[r2SCAN+rVV10] tetradymite-type Bi2Te2Se (R-3m), Sc substituting for Bi, 1 in 14: computed largest energy gap near the Fermi level = 0.832 eV, computed E_gap (HOMO-LUMO) = 0.832 eV [measured: undoped Bi2Te2Se (kawazulite, rhombohedral tetradymite-type, R-3m): band gap 0.28 eV (295 K, infrared transmission)]
[SCAN0] monoclinic HgPb₂Br₄ (C2/m, #12), v_Pb (q = 0), 35-atom host supercell: computed largest energy gap near the Fermi level = 3.216 eV, computed E_gap (HOMO-LUMO) = 3.216 eV
[HSE] In5P3Sb2 (C2), neutral P-on-Sb antisite, 40-atom cell: computed largest energy gap near the Fermi level = 0.799 eV, computed E_gap (HOMO-LUMO) = 0.799 eV
[r2SCAN+D3(BJ)-ATM] monoclinic In₇AlP₄As₄ (Pm, #6), v_In (q = 0) (site 5 of 7), 32-atom host supercell: computed largest energy gap near the Fermi level = 0.689 eV
[HSE] orthorhombic CdZn₃S₃Se (Amm2, #38), N_S (next to 4 Zn), 1 of 12 replaced: computed largest energy gap near the Fermi level = 1.993 eV, computed E_gap (HOMO-LUMO) = 0.000 eV
[DSH] GeF2 (P212121): computed largest energy gap near the Fermi level = 6.622 eV, computed E_gap (HOMO-LUMO) = 6.622 eV
[HSE] hexagonal AgCuFe₂O₄ (P6̄m2, #187), Cu_Fe (q = 0), 32-atom host supercell (remark: doubtful): computed largest energy gap near the Fermi level = 0.603 eV, computed E_gap (HOMO-LUMO) = 0.603 eV, total magnetization of the cell = 33 μ_B, maximum atom-resolved spin moment = 4.223 μ_B
[HISS+SOC] hexagonal KZnAs (P6̄m2, #187), P_As, 1 of 12 replaced: computed largest energy gap near the Fermi level = 1.364 eV, computed E_gap (HOMO-LUMO) = 1.364 eV
[HSE] orthorhombic ordered Si₀.₅Sn₀.₅ (Pmm2, #25), Oᵢ (q = 0), 24-atom host supercell: computed largest energy gap near the Fermi level = 0.422 eV, computed E_gap (HOMO-LUMO) = 0.422 eV
[ωB97X] tetragonal barium metatitanate (P4mm, #99), Hf_Ti, x_Hf = 12.5%: computed largest energy gap near the Fermi level = 8.454 eV, computed E_gap (HOMO-LUMO) = 8.454 eV [measured: undoped BaTiO3 (perovskite, P4mm): band gap 3.3 eV (approximate)]
[HSE] monoclinic W₃MoSe₃Te₅ (Cm, #8), v_Se (q = 0) (site 2 of 3), 24-atom host supercell: computed largest energy gap near the Fermi level = 0.688 eV, computed E_gap (HOMO-LUMO) = 0.688 eV
[HSE] hexagonal AuCoO₂ (P6₃/mmc, #194): computed largest energy gap near the Fermi level = 1.539 eV, computed E_gap (HOMO-LUMO) = 1.539 eV